Calculated properties

Q: What does PBEsol give for monoclinic ordered K0.5Rb0.5TaO3 (space group C2/m)?
A: The volume per atom is 16.1 Å^3/atom.

Q: What does PBEsol give for tetragonal KAlF4 (space group P4/mbm)?
A: The volume per atom is 13.1 Å^3/atom.
Measurements on it find a volume of 13.06 Å³/atom (diffraction).